First-principles data

When SnWO$_5$ (tin tungsten oxide) (space group Pm) is calculated with PBE (remark: without LO-TO splitting), the highest optical phonon frequency at Γ is 854 cm-1.
When rhombohedral potassium niobate (space group R3m) (under 2 GPa pressure) is calculated with PBEsol (remark: without LO-TO splitting), the highest optical phonon frequency at Γ is 565 cm-1. In experiments on KNbO3 (R3m) at ambient pressure, the highest zone-centre phonon is 600 cm⁻¹ (A1(TO) frequency).
We ran SevenNet-l3i5+D3(BJ) (machine-learned potential) on 3R-WS2 (space group R3m) (-1% biaxial strain in the (10-10) plane) (remark: without LO-TO splitting) and found that its highest optical phonon frequency at Γ is 443 cm-1. In experiments on WS2 (P63/mmc), the highest zone-centre phonon is 438 cm⁻¹ (at 300 K, by infrared reflectance, on a pressed pellet).
When O3-NaRuO$_2$ (-4.5% uniaxial deformation along [0001], cell otherwise fixed) is calculated with PBE (remark: without LO-TO splitting), the highest optical phonon frequency at Γ is 473 cm-1.
We ran CHGNet 0.3.0 (machine-learned potential) on zinc-blende SiGe (space group F-43m) (remark: without LO-TO splitting) and found that its highest optical phonon frequency at Γ is 238 cm-1. Experiment gives Si0.5Ge0.5 (diamond-type random alloy, Fd-3m) a highest zone-centre phonon of 490 cm⁻¹ (film, 300 K, Raman scattering).
We ran PBEsol on aluminum hydride (AlH$_3$) (space group Pnnm) (+2% uniaxial deformation along [100], cell otherwise fixed) (remark: without LO-TO splitting) and found that its highest optical phonon frequency at Γ is 1952 cm-1.
We ran PBE on CaF2 (space group Fm-3m) (+0.75% uniaxial strain along [110]) (remark: without LO-TO splitting) and found that its highest optical phonon frequency at Γ is 312 cm-1. In the lab, unstrained CaF2 (fluorite, Fm-3m) shows a highest zone-centre phonon of 320 cm⁻¹ (Raman spectroscopy).
We ran r²SCAN+D3(BJ) on hexabromodisilane (SiBr$_3$) (space group C2/m) (strained +3.38% in shear between [100] and [010]) (remark: without LO-TO splitting) and found that its highest optical phonon frequency at Γ is 554 cm-1.
When NiHfF$_6$ (nickel hafnium fluoride) (space group Fm-3m) is calculated with PBE (remark: without LO-TO splitting), the highest optical phonon frequency at Γ is 659 cm-1.
When Cs$_3$NbO$_8$ (cesium niobium oxide) (space group I-42m) is calculated with MACE-MPA-0 (machine-learned potential) (remark: without LO-TO splitting), the highest optical phonon frequency at Γ is 818 cm-1. In the lab, it shows a highest zone-centre phonon of 835 cm⁻¹ (powder, room-temperature Raman).
We ran PBE on CrB-type CaSi (space group Cmcm) (remark: without LO-TO splitting) and found that its highest optical phonon frequency at Γ is 369 cm-1. Experimentally, CaSi (Cmcm) has a highest zone-centre phonon of 355.9 cm⁻¹ (film, micro-Raman at room temperature).
When ordered Cd$_{0.5}$Zn$_{0.5}$S (space group P3m1) (constrained to the CdZnSe$_2$ lattice) is calculated with PBEsol (remark: without LO-TO splitting), the highest optical phonon frequency at Γ is 263 cm-1.